Computed values

Crystal & Symmetry & Case & lab value & Functional & Remark & V/N [Å3/atom] \\
\hline
Ti2W2Cu & Cm & +2% uniaxial strain along [010] & - & MACE-MPA-0 (machine-learned potential) & - & 15.5 \\
TiSnS4 & Pc, no. 7 & +2.4% biaxial strain in the (001) plane & - & PET-OMat-S (machine-learned potential) & doubtful: it relaxed to a cell whose proportions differ from the given one's by over 8% & 22.0 \\
CoNi2Cu2 & R3m, no. 160 & +1.5% biaxial strain in the (0001) plane & - & MACE-MPA-0 (machine-learned potential) & - & 11.5 \\
R8 Si & R-3 & - & Si (Fd-3m): volume 20.02 Å³/atom (diffraction) & GFN1-xTB (tight binding) & - & 19.9 \\